DFT results

Formula & Space group & System & experimental value & Method & Remark & Result \\
\hline
double perovskite cesium sodium scandium chloride & - & - & - & HSE & - & calculated electronic band gap 5.63 eV \\
Lu$_{2}$CdS$_{4}$ thiospinel & - & under biaxial strain of -0.8% in the (001) plane & unstrained Lu2CdS4 (Fd-3m): volume = 23.41 Å³/atom (diffraction) & GGA-PBE & - & mean atomic volume 24.4 Å^3/atom \\
In5P4As & I-4m2 & -0.75% biaxial strain in the (001) plane & - & GGA-PBE & doubtful: the gap is so narrow that the bands may be inverted & effective mass of electrons 0.02 m0 \\
Mo$_{2}$S$_{3}$Te & P3m1 & uniaxial strain ε = +0.5% along [11$\bar{2}$0] & - & HSE & - & calculated electronic band gap 0.52 eV \\
HfTiN$_{2}$ & P4/mmm & - & - & MACE-MPA-0 (machine-learned potential) & - & heat of formation -1.78 eV/atom \\
Ge$_{11}$C & P3m1 & - & - & MACE-MPA-0 (machine-learned potential) & without LO-TO splitting & highest Γ-point phonon frequency 462 cm⁻¹ \\
alpha-quartz SiO2 & P3221 & -3% biaxial strain in the (0001) plane & unstrained SiO2 (quartz, P3121): band gap = 9.0 eV (approximate) & GGA-PBE & - & calculated electronic band gap 5.81 eV \\
CrTiMoN$_{3}$ & P3m1 & - & - & RPBE & - & net magnetization 0.36 μB/atom \\